Formula; Space group; Functional; Result; lab value
perovskite KZnF3; No. 221; r2SCAN+rVV10; low-frequency dielectric constant 8; static permittivity 8.6 (single crystal, infrared reflectivity at room temperature)
LaPrCl6; P-6; r2SCAN+rVV10; "wavenumber of the softest optical phonon 86 cm-1; lowest IR-active phonon frequency 159 cm-1; wavenumber span over which the real part of the dielectric function ε1 is negative, within 30 to 330 cm⁻¹ 80 cm-1"; -